We ran r2SCAN on Y2Ni2Au (Cmmm) and found that its mean Y Bader volume is 15.2 Å3, its mean Ni Bader volume is 17.7 Å3 and its mean Au Bader volume is 29.3 Å3.
When hexagonal yttrium nickel boride (YNi₄B) (P6/mmm) is calculated with r2SCAN, the 11 component of the elastic stiffness tensor in Voigt notation is 283 GPa, the 12 component of the elastic stiffness tensor in Voigt notation is 109 GPa, the 13 component of the elastic stiffness tensor in Voigt notation is 117 GPa, the 33 component of the elastic stiffness tensor in Voigt notation is 322 GPa and the 44 component of the elastic stiffness tensor in Voigt notation is 74.9 GPa.
When monoclinic lanthanum palladium telluride (La₄PdTe₃) (P2/c) is calculated with r2SCAN+rVV10, the Fermi-level DOS projected onto La 5d orbitals (per eV per La atom) is 0.86, the Fermi-level DOS projected onto La 4f orbitals (per eV per La atom) is 0.093, the Fermi-level DOS projected onto Pd 4d orbitals (per eV per Pd atom) is 0.082, the Fermi-level DOS projected onto Te 5s orbitals (per eV per Te atom) is 0.005 and the Fermi-level DOS projected onto Te 5p orbitals (per eV per Te atom) is 0.062.
We ran r2SCAN on Hf5TaFe4 (P4/mmm) and found that its hafnium 5d occupation number per atom is 3.1, its centre of gravity of the occupied Hf 5d states with respect to the Fermi energy is -2.21 eV, its tantalum 5d occupation number per atom is 4.0, its centre of gravity of the occupied Ta 5d states with respect to the Fermi energy is -1.67 eV, its iron 3d occupation number per atom is 6.9 and its centre of gravity of the occupied Fe 3d states with respect to the Fermi energy is -1.55 eV.
When Na2Mg2(SO4)3 (C2/c) is calculated with r2SCAN, the ΔEf is -2.07 eV/atom.
We ran r2SCAN on cubic iridium gallium germanide (IrGaGe) (F4̄3m) and found that its minimum Ir–Ga interatomic distance is 2.55 angstrom and its minimum Ir–Ge interatomic distance is 2.55 angstrom.
We ran r2SCAN+U on triclinic thallium manganese tin oxide (TlMn₂SnO₆) (P1) and found that its minimum Mn–O interatomic distance is 1.95 angstrom, its minimum Sn–O interatomic distance is 2.01 angstrom and its minimum Tl–O interatomic distance is 2.17 angstrom.
We ran r2SCAN on Ta3V3C (Fd-3m) and found that its bulk modulus is 230 GPa.
When trigonal Ba-Ca-Zn-Ga compound BaCaZn₂Ga₂ (P3̄m1) is calculated with r2SCAN, the ε″ (interband, 0.5 eV) is 9.1, the ε″ (interband, 0.75 eV) is 16, the ε″ (interband, 1 eV) is 31, the ε″ (interband, 1.25 eV) is 27, the ε″ (interband, 1.5 eV) is 23 and the ε″ (interband, 2 eV) is 19.
We ran r2SCAN shifted to the HSE06 gap on rhombohedral barium americium tantalum oxide (Ba₂AmTaO₆) (R3̄) and found that its long-wavelength index of refraction is 2.02, its high-frequency dielectric constant is 4.07, its refractive index at 589 nm is 2.07, its long-wavelength birefringence is 0.015, its double refraction for 589 nm light is 0.014 and its Abbe number is 23.
We ran r2SCAN on tetragonal Na-Au-Ga compound NaAuGa₃ (I4mm) and found that its ⟨q_Bader⟩(Na) is 0.83 e, its ⟨q_Bader⟩(Au) is -1.06 e and its ⟨q_Bader⟩(Ga) is 0.08 e.
When rhombohedral SrCs₂As₂O₆ (R3̄m) is calculated with r2SCAN, the ΔE_hull is 22 meV per atom, the cohesive energy is 4.37 eV/atom and the mass density is 4.59 g/cm^3.
We ran r2SCAN on Ba4SrCa4 (I4/mmm) and found that its volume per atom is 55.1 Å³ per atom.
When monoclinic sodium iron indium oxide (Na₂FeInO₄) (P2/m) is calculated with r2SCAN+U, the Neel temperature is 13 K, the T_ord (mean field) is 34 K, the asymptotic Curie temperature is -3.5 K, the bandwidth of the spin-wave dispersion is 7.8 meV and the spin-wave velocity vsw (maximum) is 1.5 km s⁻¹.
When rhombohedral Y-Ag-Au-Al compound YAg₂Au₄Al (R3̄m) is calculated with r2SCAN, the minimum Au–Al interatomic distance is 2.57 angstrom, the minimum Ag–Au interatomic distance is 2.78 angstrom and the minimum Y–Au interatomic distance is 3.00 angstrom.
When monoclinic Mg-In compound Mg₈In₃ (C2/m) is calculated with r2SCAN, the resistivity–mean free path product along the worst axis is 12.4 ×10⁻¹⁶ Ω m².
We ran r2SCAN+rVV10 on monoclinic potassium strontium titanium arsenide (K₄Sr₂TiAs₄) (Cc) and found that its ⟨q_Bader⟩(K) is 0.73 e, its ⟨q_Bader⟩(Sr) is 1.41 e, its ⟨q_Bader⟩(Ti) is 1.46 e and its ⟨q_Bader⟩(As) is -1.81 e.
We ran r2SCAN on orthorhombic yttrium gold germanide (YAu₄Ge₂) (Cmmm) and found that its mean Y Bader volume is 16.5 Å3, its mean Au Bader volume is 21.1 Å3 and its mean Ge Bader volume is 16.9 Å3.
We ran r2SCAN on tetragonal chromium iron gallium carbide (CrFe₂GaC) (P4/mmm) and found that its electric field gradient (EFG) Vzz at gallium nuclei is 3.21 ×10²¹ V/m², its (Vxx − Vyy)/Vzz at the Ga site is 0.11, its magnitude of CQ(Ga) is 13.3 MHz, its frequency of the uppermost Ga NQR line is 6.65 MHz, its electric field gradient (EFG) Vzz at carbon nuclei is -0.73 ×10²¹ V/m² and its (Vxx − Vyy)/Vzz at the C site is 0.42.
When monoclinic C₁₁H₉ClCuN₉ (P2₁/m) is calculated with r2SCAN+rVV10, the electric field gradient (EFG) Vzz at copper nuclei is 8.73 ×10²¹ V/m², the (Vxx − Vyy)/Vzz at the Cu site is 0.39, the magnitude of CQ(Cu) is 46.4 MHz, the frequency of the uppermost Cu NQR line is 23.8 MHz, the electric field gradient (EFG) Vzz at chlorine nuclei is -9.53 ×10²¹ V/m² and the (Vxx − Vyy)/Vzz at the Cl site is 0.81.
When rhombohedral Mg-Nb-Fe compound MgNb₃Fe₈ (R3m) is calculated with r2SCAN (remark: metallic, and in good metals electrons carry most of the heat), the Pugh's ratio B/G is 1.62, the longitudinal sound velocity vL is 5.94 km s⁻¹, the transverse speed of sound is 3.46 km s⁻¹, the average elastic wave velocity vm is 3.84 km s⁻¹, the Debye temperature θD is 479 K and the minimum phonon thermal conductivity is 1.3 W/(m K).
When cubic LiFr₂SbCl₆ (Fm3̄m) is calculated with r2SCAN+rVV10 shifted to the HSE06 gap, the long-wavelength index of refraction is 1.94, the high-frequency dielectric constant is 3.75, the refractive index at 589 nm is 2.00, the Abbe number is 19, the optical absorption edge at 1 μm⁻¹ (direct transitions only) is 4.14 eV and the calculated optical absorption onset relative to Eg is 0.40 eV.
We ran r2SCAN+rVV10 on tetragonal Ca-Bi compound CaBi₂ (I4₁/amd) and found that its bismuth 6s occupation number per atom is 1.9, its centre of gravity of the occupied Bi 6s states with respect to the Fermi energy is -10.93 eV, its bismuth 6p occupation number per atom is 3.7 and its centre of gravity of the occupied Bi 6p states with respect to the Fermi energy is -2.56 eV.
We ran r2SCAN+rVV10 on RhAu2Bi4 (C2/m) and found that its electric field gradient (EFG) Vzz at rhodium nuclei is -0.98 ×10²¹ V/m² and its (Vxx − Vyy)/Vzz at the Rh site is 0.92.
We ran r2SCAN on tetragonal ADA (ADA) and found that its volume per atom is 9.3 Å³ per atom. Measurements on it find a volume of 9.53 Å³/atom (diffraction).
We ran r2SCAN on orthorhombic nickel titanium vanadium sulfide (NiTiVS₄) (Imma) and found that its magnitude of CQ(Ti) is 8.89 MHz, its frequency of the uppermost Ti NQR line is 1.83 MHz, its electric field gradient (EFG) Vzz at vanadium nuclei is -2.83 ×10²¹ V/m², its (Vxx − Vyy)/Vzz at the V site is 0.70, its magnitude of CQ(V) is 3.56 MHz and its frequency of the uppermost V NQR line is 0.723 MHz.
We ran r2SCAN on Cs2Pt(CO3)2 (C2/m) and found that its cesium 5p occupation number per atom is 6.0, its cesium 5p band centre (filled states only, valence band top at zero) is -7.51 eV, its platinum 5d occupation number per atom is 8.4, its platinum 5d band centre (filled states only, valence band top at zero) is -1.77 eV, its carbon 2p occupation number per atom is 1.4 and its carbon 2p band centre (filled states only, valence band top at zero) is -7.25 eV.
When trigonal V-W-Cr compound V₂W₃Cr₄ (P3̄m1) is calculated with r2SCAN (remark: metallic, and in good metals electrons carry most of the heat), the Pugh's ratio B/G is 1.72, the longitudinal sound velocity vL is 5.35 km s⁻¹, the transverse speed of sound is 3.06 km s⁻¹, the average elastic wave velocity vm is 3.40 km s⁻¹, the Debye temperature θD is 425 K and the minimum phonon thermal conductivity is 1.1 W/(m K).
When orthorhombic Y-Mg-Ni compound YMg₄Ni (Pmma) is calculated with r2SCAN, the ⟨q_Bader⟩(Y) is 1.29 e, the ⟨q_Bader⟩(Mg) is 0.81 e and the ⟨q_Bader⟩(Ni) is -4.30 e.
When tetragonal Ca-In compound CaIn₆ (P4/nbm) is calculated with r2SCAN, the resistivity–mean free path product along the worst axis is 29.1 ×10⁻¹⁶ Ω m².
We ran r2SCAN on W3Mo (Cmcm) and found that its reflectance at 450 nm is 53 %, its reflectance at 550 nm is 56 %, its reflectance at 633 nm is 55 % and its reflectance at 650 nm is 56 %.
We ran r2SCAN+rVV10 on monoclinic rubidium thallium aluminum chloride (Rb₂TlAlCl₆) (P2₁/c) and found that its electric field gradient (EFG) Vzz at aluminum nuclei is 0.198 ×10²¹ V/m², its (Vxx − Vyy)/Vzz at the Al site is 0.77, its magnitude of CQ(Al) is 0.701 MHz and its frequency of the uppermost Al NQR line is 0.193 MHz.